Simulation summary

NbW₃ [R3̄m, no. 166]; r²SCAN; calculated Eg 0.00 eV
GeC, sheet, two monolayers stacked with a 180° twist, carbon above carbon; HSE; EA 2.69 eV
SnSSe, sheet, bilayer, parallel stacking, Se over Sn; r²SCAN+D3(BJ); calculated smallest valence-to-conduction band gap at the same k-point 1.381 eV
MgZnPI [Pm, no. 6], 3/3 superlattice; SevenNet-l3i5 (machine-learned potential); E_form -0.56 eV atom⁻¹
Co₂AgPd [P6̄m2, no. 187], 1/1 superlattice; GGA-PBEsol; E_form 0.29 eV atom⁻¹
Ni2SeTe [P-6m2]; GGA-PBE; density 7.876 g/cc; ⟨dNN⟩ 2.570 angstrom; a 3.880 angstrom; c lattice constant 5.238 angstrom; Ni–neighbour distance averaged over the 8 closest atoms 2.601 angstrom
WN [P63/mmc]; SevenNet-l3i5 (machine-learned potential); volume 10.1 Å³/atom [expt.: WN (P-6m2): volume = 10.23 Å³/atom (diffraction)]
GeSnO4 [P21/m]; GGA-PBE; volume 12.8 Å³/atom
PbTl2GeTe2, sheet, two layers, turned 180°, Te over Tl; PBE+D3(BJ); electronic density of states near the Fermi level (within about 0.2 eV) 0.099 states/eV per atom; interlayer binding energy Eb of the two sheets 0.382 J/m^2
Ni₂SnBi [P6̄m2, no. 187], 3/3 superlattice; r²SCAN; E_form -0.09 eV atom⁻¹
TiPdPtNiSi4 [Pm], 1 + 1 superlattice; GGA-PBE; Pt–neighbour distance averaged over the 10 closest atoms 2.681 angstrom; Pd–neighbour distance averaged over the 10 closest atoms 2.661 angstrom
Co₂NiPtCu₄ [P4mm, no. 99], 1/1 superlattice; EAM (force field); C44 86.74 GPa; ν (Hill average) 0.324; longitudinal sound speed in the polycrystalline material 4.372 km s⁻¹; polycrystalline shear wave velocity 2.232 km s⁻¹; ΘD (elastic) 327.0 K
WSe₂, sheet, two monolayers stacked with a 180° twist, selenium above selenium; r²SCAN+rVV10; calculated Eg 1.63 eV
In₂IBr [Amm2, no. 38], 3/3 superlattice; GGA-PBEsol; volume 32.5 Å³/atom
Y2Te2Se, sheet, two layers, turned 180°, Te over Te; revPBE+D3(BJ)-ATM; interlayer binding energy Eb of the two sheets 0.349 J/m^2
tetragonal MoSi₂; GGA-PBEsol; volume 13.3 Å³/atom [expt.: volume = 13.42 Å³/atom (diffraction)]